Calculated properties

DFT (PBE) run on InP (indium phosphide), (110) surface plane, thickness t = 4.2 Å finished: E_vac − E_VBM = 5.40 eV; vs experiment: ionisation energy 5.85 eV ((110) face, photoemission)
PBE+D3(BJ) run on Ga6P3Sb2As(100) surface (C2), thickness t = 12.3 Å finished: E_vac − E_VBM = 4.77 eV
DFT (PBE) run on Li2ClBr (P4/mmm), Pb replacing Li (Pb(Li)) (next to 2 Br and 4 Cl), on 1 of 16 sublattice sites finished: net magnetic moment of the simulation cell (spin only) = 0.999 μB, highest spin moment of any atom = 0.314 μB
DFT (PBEsol) run on HfZrGe2O8 (I-4m2) finished: mass per unit volume = 6.394 g/cm³, mean nearest-neighbour (NN) spacing = 1.824 Å, unit-cell parameter a = 6.703 Å, c-axis length = 6.277 Å, mean bond length at the Ge site for 4-fold coordination = 1.764 Å
DFT-LDA run on SnGe(100) surface (Pmna), 4.3 Å layer with hydrogen surface passivation (remark: doubtful: it includes the strain energy of another functional's geometry) finished: surface formation energy with respect to the bulk and H2 molecules = 0.329 J/m²
DFT (PBE) run on In3P2As (Imm2) finished: computed E_gap = 0.37 eV
DFT (PBE) run on Al6Ga4In2As3P9 (P1) finished: computed E_gap = 1.39 eV
DFT (PBEsol) run on ilmenite-type potassium metaantimonate finished: unit-cell parameter a = 5.424 Å, c-axis length = 18.18 Å, mass per unit volume = 4.492 g/cm³, mean nearest-neighbour (NN) spacing = 2.125 Å, smallest interatomic separation = 2.013 Å; vs experiment: a = 5.361, c = 18.211 Å (diffraction)
DFT (PBEsol) run on EuGe2-type CaSi2 (P-3m1), (11-20) surface, 5.8 Å film finished: N(E) within ~0.2 eV of E_F = 0.506 states/eV per atom
SevenNet-0 (machine-learned potential) run on Nb2CN(100) surface (Imm2), thickness t = 6.0 Å finished: surface energy γ = 1.98 J/m²
r2SCAN meta-GGA run on Al2Ti(100) surface (Cmmm), thickness t = 5.9 Å finished: N(E) within ~0.2 eV of E_F = 0.575 states/eV per atom
PBE+D3(BJ) run on In3GaS4 (P3m1), Pb substituting for In (site 3 of 3), 1 in 12 finished: energy of substitution = 1.49 eV
MACE-MPA-0 (machine-learned potential) run on SrRuO3 (Cmcm), neutral Sr vacancy, 30-atom cell, from the pure elements finished: ΔE_f = 4.87 eV
revPBE run on monoclinic gallium(III) oxide(100) surface, thickness t = 11.9 Å finished: E_vac − E_VBM = 6.86 eV
DFT (PBE) run on HfSnSi2O8 (P-1) finished: mass per unit volume = 6.573 g/cm³, mean nearest-neighbour (NN) spacing = 1.833 Å, unit-cell parameter a = 4.588 Å, b-axis length = 5.331 Å, c-axis length = 5.341 Å, mean bond length at the Si site for 6-fold coordination = 1.836 Å
PET-OMAD-S (machine-learned potential) run on NbTaTiC3 (I4mm), neutral C vacancy (V(C)) (next to 1 Nb, 4 Ta and 1 Ti), vs. pure elements, 30 atoms/cell finished: ΔE_f = 0.66 eV